Crystal  Symmetry  Case  observed  Theory  Remark  Result
FeCo2  P4/mmm  neutral Co-on-Fe antisite, 24-atom cell  -  SOGGA  -  density of electronic states g(E) within roughly 0.4 eV on either side of the Fermi level 1.142 states/eV per atom; degree of spin polarisation around EF -72.77 %; net μ_spin per cell 48.75 Bohr magnetons; largest single-site spin moment (m_max) 2.726 Bohr magnetons
MgCoAs  No. 62  -  -  DFT (LDA)  -  density of electronic states g(E) within roughly 0.4 eV on either side of the Fermi level 0.620 states/eV per atom
IrCu2Al9  No. 123  -  -  r2SCAN-L  -  density of electronic states g(E) within roughly 0.4 eV on either side of the Fermi level 0.331 states/eV per atom
MoAl4  No. 8  substitutional iron impurity at the aluminum site (site 2 of 7), on 1 of 24 sublattice sites  -  hybrid DFT (HSE06)  -  density of electronic states g(E) within roughly 0.4 eV on either side of the Fermi level 0.241 states/eV per atom; degree of spin polarisation around EF 14.51 %; net μ_spin per cell 3.784 Bohr magnetons; largest single-site spin moment (m_max) 3.439 Bohr magnetons
TiPdNiAl  No. 216  -  -  mBEEF  -  density of electronic states g(E) within roughly 0.4 eV on either side of the Fermi level 0.708 states/eV per atom
Hf3ZrMo4Si4  Pm  -  -  r2SCAN+SOC  -  density of electronic states g(E) within roughly 0.4 eV on either side of the Fermi level 0.414 states/eV per atom
MgZrGa2  No. 123  neutral antisite zirconium on the magnesium sublattice, 32-atom simulation cell  -  r2SCAN+D3(BJ)-ATM  -  density of electronic states g(E) within roughly 0.4 eV on either side of the Fermi level 0.350 states/eV per atom
Ti2MoNi9  No. 123  -  -  r2SCAN+rVV10  -  density of electronic states g(E) within roughly 0.4 eV on either side of the Fermi level 1.051 states/eV per atom
Mg2TiPd9  P4/mmm  -  -  TM  -  density of electronic states g(E) within roughly 0.4 eV on either side of the Fermi level 0.842 states/eV per atom
TiW7  No. 115  -  -  DFT (r2SCAN)  -  density of electronic states g(E) within roughly 0.4 eV on either side of the Fermi level 0.624 states/eV per atom
Hf2RuZn  No. 123  neutral hafnium vacancy, 32-atom simulation cell  -  DFT (LDA)  -  density of electronic states g(E) within roughly 0.4 eV on either side of the Fermi level 0.532 states/eV per atom
Ca8Y  No. 139  -  -  DFT (r2SCAN)  -  density of electronic states g(E) within roughly 0.4 eV on either side of the Fermi level 1.221 states/eV per atom
AgIn3Sn2S8  R3m  Te substituting for S (next to 1 Ag, 2 In and 1 Sn), 1 in 16  -  r2SCAN+rVV10  -  density of electronic states g(E) within roughly 0.4 eV on either side of the Fermi level 0.089 states/eV per atom
V2Se  No. 129  -  -  HSE06+D3(BJ)  -  density of electronic states g(E) within roughly 0.4 eV on either side of the Fermi level 0.561 states/eV per atom
Ta8Cr  No. 139  -  -  HISS  -  density of electronic states g(E) within roughly 0.4 eV on either side of the Fermi level 0.968 states/eV per atom
TaW2Mo4  No. 107  neutral tungsten vacancy (8-fold site), 35-atom simulation cell  -  DFT (r2SCAN)  -  density of electronic states g(E) within roughly 0.4 eV on either side of the Fermi level 0.558 states/eV per atom
FeAl5  I4/mcm  neutral Fe vacancy, 24-atom cell  -  HISS  -  density of electronic states g(E) within roughly 0.4 eV on either side of the Fermi level 0.321 states/eV per atom
MnGa4  No. 166  -  MnGa4 (cubic PtHg4 type, Im-3m): ordered moment 0.8 μB (for Mn, 1.5 K, neutron powder diffraction)  DFT (r2SCAN)  -  density of electronic states g(E) within roughly 0.4 eV on either side of the Fermi level 0.240 states/eV per atom; largest single-site spin moment (m_max) 1.766 Bohr magnetons
MnIr3Al2  No. 123  -  -  DFT (r2SCAN)  -  density of electronic states g(E) within roughly 0.4 eV on either side of the Fermi level 0.301 states/eV per atom; largest single-site spin moment (m_max) 3.919 Bohr magnetons
SrCaGaSi  No. 38  substitutional lanthanum impurity at the calcium site, on 1 of 7 sublattice sites  -  hybrid DFT (HSE06)  -  density of electronic states g(E) within roughly 0.4 eV on either side of the Fermi level 0.297 states/eV per atom
Sc5PtPd2  No. 69  -  -  DFT (LDA)  -  density of electronic states g(E) within roughly 0.4 eV on either side of the Fermi level 1.194 states/eV per atom
marcasite-type RuN2  -  substitutional bromine impurity at the nitrogen site, on 1 of 16 sublattice sites  -  DFT (LDA)  -  density of electronic states g(E) within roughly 0.4 eV on either side of the Fermi level 0.476 states/eV per atom
Hf2ZrPd9  P4/mmm  neutral H interstitial, 24-atom cell  -  optB88-vdW  doubtful: the average over energy may be far from the value at the Fermi level itself, and can even change the other way  density of electronic states g(E) within roughly 0.4 eV on either side of the Fermi level 0.329 states/eV per atom
Pt4PdS8  No. 166  -  -  GFN1-xTB (tight binding)  -  density of electronic states g(E) within roughly 0.4 eV on either side of the Fermi level 0.251 states/eV per atom